Simulation summary

compound & space group & case & functional & remark & result & experiment \\
\hline
RhSbP & P2$_1$/c & - & r²SCAN & - & average on-site force constant of Rh 263 N/m; average on-site force constant of Sb 184 N/m; average on-site force constant of P 204 N/m & - \\
strontium metatantalate (SrTa$_2$O$_6$) & C2/m & conduction electrons & r2SCAN + spin-orbit coupling & - & (S²σ/τ)_max at T = 300 K subject to abs(S) ≥ 100 μV/K 10 ×10¹⁰ W/(m K² s) & - \\
Pr3RuO7 & Amm2 & - & r²SCAN & - & cell volume per atom 14.3 A^3/atom & Pr3RuO7 (Cmcm): volume 13.87 Å³/atom (diffraction) \\
SrRh$_2$F$_{11}$ & I4/mcm & - & r²SCAN & without LO-TO splitting & highest Γ-point phonon frequency 713 1/cm & - \\